Calculated properties

HSE06 predicts that Mg2ZnS3 (Cmc2_1, no. 36) has a calculated smallest direct gap of 4.21 eV.

HSE06 predicts that CuAlTeS (I2_12_12_1, no. 24) has a calculated smallest direct gap of 1.77 eV and a bandgap calculated with spin–orbit coupling (SOC) of 1.65 eV.

HSE06 predicts that Nb3W(PO4)6 (R3) has a calculated smallest direct gap of 0.29 eV.

HSE06 gives Rb2SbBr5 (Pnma, no. 62) a calculated smallest direct gap of 2.99 eV and a bandgap calculated with spin–orbit coupling (SOC) of 2.73 eV.

HSE06 gives SrCu2GeS4 (P3221) a calculated smallest direct gap of 2.51 eV, a bandgap calculated with spin–orbit coupling (SOC) of 2.48 eV, a density of 4.11 g/cm3 and a formation energy ΔEcp relative to the most competing phases of -33 meV per atom. Experimentally, SrCu2GeS4 (trigonal) has a band gap of 2.8 eV and a density of 4 g/cm³ (directly measured, not X-ray).

HSE06 predicts that La3YO6 (Ia-3, no. 206) has a calculated smallest direct gap of 4.77 eV.

HSE06 predicts that K3I2Br (P-3m1, no. 164) has a calculated smallest direct gap of 4.86 eV.

HSE06 predicts that Ge3TeSe2 (P3m1, no. 156) has a calculated smallest direct gap of 0.90 eV.

HSE06 gives Cu2In2Se3S (C2) a calculated smallest direct gap of 0.88 eV and a bandgap calculated with spin–orbit coupling (SOC) of 0.82 eV. Experiment gives CuInS0.5Se1.5 (alloy, I-42d) a band gap of 1.0 eV (film, spray pyrolysis). Experiment gives CuInSe1.5S0.5 (alloy, I-42d) a band gap of 1.1 eV (film, 295 K, optical transmission).

HSE06 gives ZnGaAsS (R3m, no. 160) a calculated smallest direct gap of 1.92 eV.

HSE06+D3 gives CuInGeS4 (I-4, no. 82) a calculated smallest direct gap of 2.59 eV, a bandgap calculated with spin–orbit coupling (SOC) of 2.59 eV, a density of 4.20 g/cm3 and a formation energy ΔEcp relative to the most competing phases of 1 meV per atom. When CuInGeS4 (tetragonal) is measured, the density is 4.02 g/cm³ (directly measured).

HSE06 gives SrAg2GeSe4 (I222, no. 23) a calculated smallest direct gap of 0.76 eV and a bandgap calculated with spin–orbit coupling (SOC) of 0.73 eV.